| compound | symmetry | functional | mean atomic volume [Å^3/atom] | experiment |
|---|---|---|---|---|
| NpCaP₂ | R-3m | r2SCAN meta-GGA | 24.0 | - |
| Pt₃Pd₄Zr | Immm | r2SCAN meta-GGA | 15.6 | - |
| PtMg₂LaSi | I4mm | r2SCAN meta-GGA | 21.6 | - |
| Pt₃Ni₁₂Fe | P4/mmm | r2SCAN meta-GGA | 11.6 | - |
| Ga₈Ag₂Ir | C2/m | r2SCAN meta-GGA | 17.7 | - |
| V₉Nb₂Zr | R-3m | r2SCAN meta-GGA | 15.3 | - |
| OsTb₄Cl₄ | C2/c | r2SCAN+rVV10 | 26.0 | - |
| CuPt₁₄Ta | P4/mmm | r2SCAN meta-GGA | 15.2 | - |
| Zn₃La₂Ge₆ | Cmcm | r2SCAN meta-GGA | 20.4 | volume 20.20 Å³/atom (293 K, diffraction) |
| TlCuAsCl6 | C2 | r2SCAN+rVV10 | 26.3 | - |
| Pt₃Ba₆Sb | P2₁/m | r2SCAN meta-GGA | 38.6 | - |
| AlAu₆Ag₃ | P2₁/m | r2SCAN meta-GGA | 17.2 | - |
| Ti4O3N | Pm-3m | r2SCAN meta-GGA | 9.7 | - |
| Zr5Si2Te | I4/mcm | r2SCAN meta-GGA | 20.1 | - |
| Fe3Co5 | R-3m | r2SCAN meta-GGA | 11.3 | - |
| PtLa₂Ge₃ | Fmmm | r2SCAN meta-GGA | 23.3 | - |
| InAuAgSr | R3m | r2SCAN meta-GGA | 25.8 | - |
| Nb₂CoRa₃O₉ | P-3m1 | r2SCAN+U | 14.3 | - |
| Ti₁₃Sr₂O₂₂ | C2 | r2SCAN+U | 11.3 | - |
| MoCeN₃ | Pnma | r2SCAN meta-GGA | 12.1 | - |
| cubic ZrZnF₆ | - | r2SCAN meta-GGA | 16.3 | - |
| Cu₂Pt₄Fe₃ | C2/m | r2SCAN meta-GGA | 13.6 | - |
| GaCuAc₂O₆ | P4/mmm | r2SCAN meta-GGA | 12.1 | - |
| PbH₃SBr₃ | Cm | r2SCAN+rVV10 | 22.9 | - |
| AuPt₄La₇ | Cm | r2SCAN meta-GGA | 30.2 | - |
| Cu₁₁Ba₃ | Immm | r2SCAN meta-GGA | 19.3 | - |
| Cr₂Hf | Cmcm | r2SCAN meta-GGA | 15.8 | - |
| C₉H₈N₂O₇S | P-1 | r2SCAN+rVV10 | 9.3 | - |
| Mn2HfSe4 | P4122 | r2SCAN meta-GGA | 24.0 | - |
| KBa4U3O12 | Im-3m | r2SCAN+U | 17.6 | - |
| Al₅GaAg | P4/mmm | r2SCAN meta-GGA | 17.5 | - |
| C15H15ClO6 | P21 | r2SCAN+rVV10 | 9.7 | - |